Benchmark for hexagonal YbMnO3 (P63cm)

Volume: calculated: r2SCAN+U 12.04 Å³/atom | lab: 12.03 Å³/atom (293 K, diffraction)
Band gap: calculated: HSE06 hybrid DFT 2.61 eV; r2SCAN+U 0.78 eV | lab: 1.35 eV (optical gap, powder, absorption edge)